Hg2AsCl2 (#12), V_{Hg}× (next to 1 As and 1 Cl), 40-atom cell; SOGGA; theoretical widest gap near the Fermi level 0.911 eV; theoretical gap between filled and empty levels 0.160 eV
Sr2H3NO6 (#189), Ba_{Sr}, 1 in 4; sX-LDA; theoretical widest gap near the Fermi level 4.573 eV; theoretical gap between filled and empty levels 4.573 eV
CuBC4N4 (#215), Ga_{Cu}, 1 in 4; HSE06 hybrid DFT; theoretical widest gap near the Fermi level 3.458 eV; theoretical gap between filled and empty levels 0.241 eV; net spin moment of the cell 2 μB; largest spin moment on one atom 0.147 μB
ilmenite-type ZnSnO3, Hf_{Zn}, 1 in 8; DD-RSH-CAM; theoretical widest gap near the Fermi level 2.700 eV; theoretical gap between filled and empty levels 2.496 eV; vs observed: undoped ZnSnO3 (R-3): optical gap 3.7 eV (at an unstated temperature, by optical absorption)
BaZrO3 (#74), Pb_{Ba}, 1 in 8; HISS; theoretical widest gap near the Fermi level 5.638 eV; theoretical gap between filled and empty levels 5.638 eV; vs observed: undoped BaZrO3 (cubic perovskite, Pm-3m): band gap 4.8 eV (powder, UV-visible spectroscopy)
beta-InSe, Li_{i}×, 32-atom cell; r²SCAN+D3(BJ); theoretical widest gap near the Fermi level 0.853 eV; theoretical gap between filled and empty levels 0.000 eV; vs observed: InSe (P63/mmc): band gap 1.34 eV (as the energy of the lowest free exciton, at 17 K, by optical absorption, on a single crystal)
Hg2Mo2O7 (#13), Cd_{Hg}, 1 in 8; HSE06 hybrid DFT; theoretical widest gap near the Fermi level 3.054 eV; theoretical gap between filled and empty levels 3.054 eV
Ca5P8 (C2/m), K substituting for Ca (site 1 of 3), 1 in 10; HSE06 hybrid DFT; theoretical widest gap near the Fermi level 1.830 eV; theoretical gap between filled and empty levels 0.000 eV
HfTi2SiO8 (#3); HSE06 hybrid DFT; theoretical widest gap near the Fermi level 4.178 eV; theoretical gap between filled and empty levels 4.178 eV
Ba2HfTe4 (#11), Sc_{Hf}, 1 in 4; HSE06 hybrid DFT; theoretical widest gap near the Fermi level 1.611 eV; theoretical gap between filled and empty levels 0.000 eV
TaIrCoAl (#160); HSE06 hybrid DFT; theoretical widest gap near the Fermi level 1.132 eV; theoretical gap between filled and empty levels 1.132 eV; largest spin moment on one atom 1.815 μB
Sn8Ge2S9Se (#1); HSE06 hybrid DFT (remark: doubtful: the k-points may have missed a band edge, or a crossing of bands); theoretical widest gap near the Fermi level 0.215 eV; theoretical gap between filled and empty levels 0.215 eV
CsKNaP (P-3m1), neutral K-on-Na antisite, 32-atom cell; HISS; theoretical widest gap near the Fermi level 1.139 eV; theoretical gap between filled and empty levels 1.139 eV
6H-SiC, Cd_{Si} (site 3 of 3), 1 in 24; SCAN+rVV10 (remark: doubtful: the moment doesn't fit the electron count, so bands are partly filled on this k-mesh); theoretical widest gap near the Fermi level 0.907 eV; theoretical gap between filled and empty levels 0.000 eV; vs observed: undoped SiC (6H, P63mc): band gap 2.86 eV (298 K, indirect)
Ba3Ti2SnO9 (P-3m1), neutral O interstitial, 30-atom cell; r²SCAN0; theoretical widest gap near the Fermi level 5.069 eV; theoretical gap between filled and empty levels 5.069 eV
Mg2Cd3Se3Te2 (#8); HSE06 hybrid DFT; theoretical widest gap near the Fermi level 1.245 eV; theoretical gap between filled and empty levels 1.245 eV
Ba2Cu2Cd2S5 (#12); optB88-vdW; theoretical widest gap near the Fermi level 1.111 eV; theoretical gap between filled and empty levels 1.111 eV; vs observed: band gap 2.21 eV (UV-vis diffuse reflectance)
In2GaAl3P6 (#5), Al_{In}× (site 1 of 2), 36-atom cell; DFT-LDA; theoretical widest gap near the Fermi level 1.488 eV; theoretical gap between filled and empty levels 1.488 eV
AgH4WNS4 (#82), Si_{N}, 1 in 4; HSE06+D3(BJ); theoretical widest gap near the Fermi level 2.522 eV; theoretical gap between filled and empty levels 0.000 eV
InGa6AlP8 (#1), V_{P}× (site 4 of 8), 32-atom cell; HLE17; theoretical widest gap near the Fermi level 0.362 eV; theoretical gap between filled and empty levels 0.000 eV
CaAl2SiO6 (Cc), Ge substituting for Al (4-fold site), 1 in 8; r²SCAN0; theoretical widest gap near the Fermi level 3.640 eV; theoretical gap between filled and empty levels 3.153 eV; net spin moment of the cell 1 μB; largest spin moment on one atom 0.167 μB
Ba2Cd2Sb3 (#12), In_{Cd} (site 1 of 2), 1 in 8; HSE06 hybrid DFT; theoretical widest gap near the Fermi level 0.284 eV; theoretical gap between filled and empty levels 0.000 eV
La2Zr2O7 pyrochlore, Gd_{La}, 1 in 8; r2SCAN meta-GGA; theoretical widest gap near the Fermi level 4.319 eV; theoretical gap between filled and empty levels 4.319 eV
trirutile Ta2VO6, Ti_{Ta}, 1 in 8; HSE06 hybrid DFT (remark: not the ground state; doubtful); theoretical widest gap near the Fermi level 0.811 eV